Cr2 Ir5 Ru1 (I4/mmm, No. 139) / PET-OMat-S (machine-learned potential) / atomic volume: 13.8 Å^3/atom
F6 Mg1 Rh1 (R-3, No. 148) / r2SCAN meta-GGA / atomic volume: 12.2 Å^3/atom
C1 Si7 (I-42m, No. 121), P = 5 GPa / GFN1-xTB (tight binding) / atomic volume: 18.0 Å^3/atom
Mg6ZnO7 (R-3m) / r2SCAN meta-GGA / atomic volume: 9.3 Å^3/atom
B20 NiSi (P213), -3% biaxial strain in the (001) plane / r2SCAN meta-GGA / atomic volume: 11.0 Å^3/atom [experiment: unstrained NiSi (Pnma): volume 12.09 Å³/atom (diffraction)]
NbAuZn2 (Cmmm) / DFT (PBEsol) / atomic volume: 15.4 Å^3/atom
N6 Ta1 W5 (P3m1, No. 156) / HSE06 hybrid DFT / atomic volume: 11.8 Å^3/atom
Ag2 Ni1 Zn3 (P4/mmm, No. 123) / BEEF-vdW / atomic volume: 15.3 Å^3/atom
half-Heusler LuPdBi / HSEsol / atomic volume: 23.4 Å^3/atom
Ga1 Hg3 Sr1 (I4mm, No. 107) / SG4 / atomic volume: 24.7 Å^3/atom
Hg4 O1 Te3 (P3m1, No. 156) / DFT (PBEsol) / atomic volume: 30.0 Å^3/atom
Nb3 Ru1 (P4/mmm, No. 123) / SCAN+rVV10 / atomic volume: 16.5 Å^3/atom
As2 Ca1 Sn1 (I-42d, No. 122) / DFT-LDA / atomic volume: 27.7 Å^3/atom
KTlCu2Br4 (I222) / HSE06 hybrid DFT / atomic volume: 32.7 Å^3/atom
Ta1 V1 (P4/nmm, No. 129) / DFT (PBEsol) / atomic volume: 15.4 Å^3/atom
1T-ZrS2 (P-3m1, No. 164) / rev-vdW-DF2 (remark: doubtful: two programs disagree under rev-vdW-DF2) / atomic volume: 22.4 Å^3/atom
La1 O1 Sn1 (P4/nmm, No. 129) / HSE06 hybrid DFT / atomic volume: 23.3 Å^3/atom
Cd2Hg3Te5 (R3m) / r2SCAN meta-GGA / atomic volume: 35.4 Å^3/atom
Al1 In3 P3 Sb1 (Pmm2, No. 25) / r2SCAN meta-GGA / atomic volume: 26.5 Å^3/atom
Mo1 S4 W1 (P-6m2, No. 187), -2% uniaxial deformation along [11-20] / BEEF-vdW / atomic volume: 19.3 Å^3/atom
MoPt2-type VPt2, -0.75% (010) biaxial strain / r2SCAN meta-GGA / atomic volume: 14.3 Å^3/atom [experiment: unstrained VPt2 (Immm): volume 14.39 Å³/atom (diffraction)]
GaScIn2N4 (Cmmm) / WC / atomic volume: 11.7 Å^3/atom
Pb2SnSSe2 (P-3m1), -1% biaxial strain in the (10-10) plane / PET-MAD-S 1.6 (machine-learned potential) / atomic volume: 27.7 Å^3/atom
Ge1 Nb2 Si1 Ti2 (P4mm, No. 99) / MACE-MPA-0 (machine-learned potential) / atomic volume: 15.9 Å^3/atom
Al1 Ga2 N1 P2 (I-4m2, No. 119) / r2SCAN meta-GGA / atomic volume: 17.0 Å^3/atom
Mg1 O2 Zn1 (P-4m2, No. 115), P = 20 GPa / PET-OMat-S (machine-learned potential) / atomic volume: 10.0 Å^3/atom
Al1 Ga1 N2 (R3m, No. 160), +1.2% (0001) biaxial strain / optB88-vdW / atomic volume: 11.4 Å^3/atom
C4 Ta5 Ti3 (Cm, No. 8) / r2SCAN meta-GGA / atomic volume: 13.5 Å^3/atom
F6 Hf1 Hg1 (Fm-3m, No. 225) / r2SCAN meta-GGA / atomic volume: 19.7 Å^3/atom
Li2CaSi (F-43m) / DFT (PBEsol) / atomic volume: 19.3 Å^3/atom
BaZnTe2O7 (Ama2), at 5 GPa / BEEF-vdW / atomic volume: 14.0 Å^3/atom [experiment: BaZnTe2O7 (Ama2) at ambient pressure: volume 14.12 Å³/atom (296 K, diffraction)]
BeAg2TiS4 (I-42m) / r2SCAN+D3(BJ) / atomic volume: 19.9 Å^3/atom